{"compound": "Nb2RhAl3", "space_group": "P63/mmc", "system": "(10-10) surface, 13.5 Å film", "method": "HSE12", "theoretical band gap [eV]": 0.00}
{"compound": "ordered FeSi₁.₇₅Ge₀.₂₅", "space_group": "Imm2", "method": "optPBE-vdW", "energy of mixing from FeGe2 and FeSi2 in the P42/mnm structure [meV/atom]": 6.986}
{"compound": "HfPt₂S₃Se₃", "space_group": "Cm", "system": "two-dimensional structure, 2 layers", "method": "rVV10", "remark": "doubtful", "ionization potential [eV]": 5.67}
{"compound": "Na3Ca2BiO6", "space_group": "Fddd", "system": "neutral Ca interstitial, 24-atom cell, from the pure elements", "method": "vdW-DF3-opt1", "formation energy [eV]": -2.39}
{"compound": "(100)-oriented ordered Hf₀.₅Ti₀.₅NbGe surface", "space_group": "I4mm", "system": "5.7 Å film", "method": "DFT-PBEsol", "work function [eV]": 4.11}
{"compound": "YScZn₆", "space_group": "P4/mmm", "system": "Au atom occupying a Zn lattice site (Au_{Zn}) (next to 2 Sc, 2 Y and 10 Zn), 1 in 24", "method": "DFT (r2SCAN)", "density of states within about 0.4 eV of the Fermi level [states/eV per atom]": 0.264}
{"compound": "In₂GaAl₄P₇", "space_group": "Cm", "system": "Zn atom occupying an Al lattice site (Zn_{Al}) (site 4 of 4), 1 in 8", "method": "DFT (r2SCAN)", "lattice constant a [Å]": 17.30, "lattice constant b [Å]": 3.917, "lattice constant c [Å]": 9.708, "mean distance from the doped site to its 4 nearest neighbours [Å]": 2.374, "change in volume per atom [%]": -0.263}
{"compound": "AgZnPS4", "space_group": "I-4", "system": "Ge substituting for P, 1 in 5", "method": "mBEEF", "theoretical widest gap near the Fermi level [eV]": 3.044, "theoretical gap between filled and empty levels [eV]": 0.000, "measured": "undoped AgZnPS4 (Pna21): band gap = 2.76 eV (powder, optical gap)"}